Calculated properties

Compound & Space group & System & Functional & Remark & Result & experiment \\
\hline
AlBi4In3 & P-43m, no. 215 & - & SevenNet-l3i5 (machine-learned potential) & - & enthalpy of formation 0.03 eV/atom & - \\
zinc blende magnesium selenide & - & - & RPBE & - & Hill shear modulus 19.09 GPa; VRH-averaged elastic modulus E 50.33 GPa; C44 26.58 GPa & - \\
CSi6 & R3m, no. 160 & uniaxial [11-20] strain of -0.75% & DFT-PBE & - & electronic DOS in a window of about ±0.4 eV centered on the Fermi energy 0.093 states/eV per atom & - \\
high quartz (silicon dioxide) & - & - & DFT-PBE & - & enthalpy of formation -2.80 eV/atom & SiO2 (alpha quartz, P3121): formation enthalpy = -910.94 kJ/mol \\
hexagonal tungsten monocarbide & - & - & DFT-PBEsol & - & C33 987.9 GPa; C44 320.6 GPa; isotropic Poisson ratio (VRH) 0.209; v_L (polycrystal) 7.151 km s⁻¹; polycrystalline shear wave velocity 4.339 km s⁻¹; elastic Debye temperature θ_D 655.8 K & C33 = 972 GPa (single crystal), C44 = 328 GPa (single crystal, ultrasonic pulse-echo), Poisson's ratio = 0.22 (hexagonal), longitudinal speed of sound = 7.18 km/s (ceramic, 98.5% dense, sound velocity measurement), transverse speed of sound = 4.4 km/s (ceramic, 98.5% dense, sound velocity measurement), Debye temperature = 621 K (calorimetric, per gram-atom of alloy, low-temperature heat capacity) \\
SSe3W2 & - & two-dimensional crystal & DFT-PBE & doubtful & ionization potential (IP) 5.37 eV & - \\
Bi3SbTe6 & - & two-dimensional crystal, ε = +2% along the shortest lattice translation, zero transverse strain & DFT-r2SCAN & - & strain energy 2.190 meV per atom; uniaxial stress (tension positive) 1.101 N/m & - \\
Cu2In & P63/mmc & on the lattice of Au2In & DFT-PBE & - & average nearest-neighbor distance 2.832 Å; mean radius of the first coordination shell around the copper site 3.068 Å & - \\
SrPbTi2O6 & Pmm2 & - & DFT-PBEsol & - & volume 12.2 Å3/atom & - \\
NPb3Sb & Pm-3m, no. 221 & - & DFT-PBE & without LO-TO splitting & highest optical phonon frequency at Γ 71 cm⁻¹ & - \\
AsNbPTa & Imm2, no. 44 & +1.6% [010] uniaxial strain, lateral dimensions fixed & DFT-r2SCAN & - & average nearest-neighbor distance 2.568 Å; shortest Ta–X distance (X in the first shell) 2.579 Å; distance from Ta to its farthest first-shell neighbor 2.633 Å & - \\
Cu2AsBr & P3m1 & -3% uniaxial strain along [11-20] & DFT-PBE & - & calculated energy gap 0.00 eV & - \\